DFT results

crystal; space group; case; functional; remark; result; measured
Zn₆CdO₇; Imm2, No. 44; ε_biax = +0.8% in the (010) plane; GGA-PBEsol; -; "unit-cell parameter a 3.287 Å; cell length b 22.85 Å; c 4.650 Å; crystal density 5.864 g/cc; avg. NN distance r_NN 1.991 Å; d_min(O–first shell) 1.967 Å"; -
Cr₂AsBr₂I; Pmm2, No. 25; at the lattice parameters of Cr₂PBr₂I; r²SCAN+rVV10; -; calculated VBM–CBM gap 0.00 eV; -
AgLi₅Cl₆; C2/m, No. 12; ε_biax = +1% in the (010) plane; PET-OMAD-S+D3(BJ) (machine-learned potential); -; cell volume per atom 16.4 Å^3/atom; -
InN; F4̄3m, No. 216; -; PW91; -; incompressibility 124 GPa; InN (wurtzite, P63mc): bulk modulus 140 GPa (300 K, adiabatic, derived from measured elastic constants)
NbTaV₂Se₈; C2/m, No. 12; -; DFT-LDA; -; density of states N(E) averaged over approximately E_F ± 0.4 eV 0.765 states/eV per atom; -
WTiGe₂Si₂; C2, No. 5; -; r²SCAN; doubtful: it includes the strain energy of another functional's geometry; enthalpy of formation -0.20 eV/atom; -
AuCu3Sn4; P2/m; at 4.5 GPa; SCAN; -; density of states N(E) averaged over approximately E_F ± 0.2 eV 0.301 states/eV per atom; -
Cu₃ZrO₄; P2/m, No. 10; pressurized to 1.5 GPa; HSE; -; maximum spin magnetic moment on a single atom 0.731 μ_B; -
NbTaP₂; Pc, No. 7; ε_biax = +0.75% in the (001) plane; DFT-LDA; -; "strain energy per atom 2.167 meV atom⁻¹; half-trace of the in-plane stress tensor (compression negative) 3.207 GPa"; -
RuAgCuIn; Pmmm; -; SevenNet-0 (machine-learned potential); -; incompressibility 129 GPa; -
IrMn₃N; Pm3̄m, No. 221; ε_biax = -0.5% in the (001) plane; SevenNet-0 (machine-learned potential); -; "strain energy per atom 0.175 meV atom⁻¹; half-trace of the in-plane stress tensor (compression negative) -0.465 GPa"; -
SnTiSr₂O₆; P4/mmm, No. 123; +6.75% shear deformation between [110] and [001]; GGA-PBE; -; "avg. NN distance r_NN 2.137 Å; d_min(Sn–first shell) 2.022 Å; d_max from Sn to its first coordination shell 2.065 Å"; -
CeHf3Si4; Pm; -0.5% uniaxial strain along [100]; r²SCAN; doubtful; density of states N(E) averaged over approximately E_F ± 0.2 eV 0.566 states/eV per atom; -
WHfCN; P3m1, No. 156; -; PET-OMAD-S (machine-learned potential); -; cell volume per atom 11.0 Å^3/atom; -
CoPt2Ni; Pmmm; -1.5% biaxial strain in the (001) plane; GGA-PBEsol; -; cell volume per atom 12.6 Å^3/atom; -
PdCoFe₂; P4/mmm, No. 123; -; AM05; -; cell volume per atom 12.1 Å^3/atom; -
VTiSi4; Amm2; -; PET-OMat-S (machine-learned potential); -; lowest Γ-point phonon frequency excluding acoustic modes (imaginary reported as negative) 174.5 cm^-1; -
TiZrO₄; Cmmm, No. 65; +0.75% axial strain in the [010] direction; rigid-ion Morse (force field); -; cell volume per atom 11.7 Å^3/atom; -
ZnCdS₂; P3m1, No. 156; ordered P3m1 structure with 25% unlike-atom pairs; PET-MAD-S 1.6 (machine-learned potential); -; cell volume per atom 22.4 Å^3/atom; -
PbCdS2O6; Pm; +2% uniaxial strain along [001]; GGA-PBEsol; -; "strain energy per atom 0.468 meV atom⁻¹; uniaxial stress (+ tensile, − compressive) 0.692 GPa"; -
CuRuNb₂; P4/mmm, No. 123; -3% axial strain in the [001] direction; r²SCAN; -; average transverse strain 1.291 %; -
CrWSi₄; Cmmm, No. 65; ε_biax = -1.6% in the (001) plane; DFT-LDA; -; "unit-cell parameter a 4.358 Å; cell length b 7.519 Å; c 4.445 Å; crystal density 7.939 g/cc; avg. NN distance r_NN 2.485 Å; d_min(Si–first shell) 2.450 Å"; -
PdGe; P6₃/mmc, No. 194; initial structure: NiAs type; PET-OMat-S (machine-learned potential); -; cell volume per atom 17.3 Å^3/atom; PdGe (Pnma): volume 15.75 Å³/atom (diffraction)
Cs2AgGaCl6; P-3m1; +2.4% uniaxial strain along [0001], other dimensions held; GGA-PBE; -; "avg. NN distance r_NN 2.709 Å; d_min(Ag–first shell) 2.804 Å; d_max from Ag to its first coordination shell 2.804 Å"; -
ScInGa2O6; P-3m1; -; GGA-PBEsol; -; orientationally averaged effective hole mass (harmonic average) 2.059 m_0; -
Mo₇WN₈; P2/m, No. 10; +1% axial strain in the [100] direction; GGA-PBE; -; "density of states N(E) averaged over approximately E_F ± 0.4 eV 0.414 states/eV per atom; strain energy per atom 1.621 meV atom⁻¹; uniaxial stress (+ tensile, − compressive) 5.074 GPa"; -
Sn₂In₂AuSb; R3m, No. 160; -; PET-MAD-S 1.6 (machine-learned potential); -; "Hill-averaged shear modulus G_H 13.87 GPa; E_VRH 38.18 GPa; c11 64.57 GPa; c12 39.38 GPa; c13 43.68 GPa; c33 88.67 GPa"; -
HgMg₂SeTe₂; I4̄m2, No. 119; ε_biax = +3.6% in the (001) plane; GGA-PBEsol; -; "strain energy per atom 8.052 meV atom⁻¹; half-trace of the in-plane stress tensor (compression negative) 1.120 GPa"; -
CdZn3O4; Cm; +3.6% biaxial strain in the (001) plane; GGA-PBE; -; calculated E_g^dir 0.275 eV; CdZn3O4 (alloy, P63mc): band gap 2.46 eV (film, near-band-edge luminescence)
Sn₂CuAu; Imm2, No. 44; ε_biax = +1% in the (010) plane; GGA-PBEsol; -; "density of states N(E) averaged over approximately E_F ± 0.4 eV 0.354 states/eV per atom; strain energy per atom 1.975 meV atom⁻¹; half-trace of the in-plane stress tensor (compression negative) 1.518 GPa"; -
Rb3NbO8; I-42m; -; GGA-PBEsol; without LO-TO splitting; maximum zone-center phonon frequency (no LO-TO splitting) 911 cm^-1; highest zone-centre phonon 838 cm⁻¹ (powder, Raman)
matlockite-type SrFBr; P4/nmm, No. 129; -; GW (G0W0 from PBE); -; calculated E_g^dir 7.415 eV; -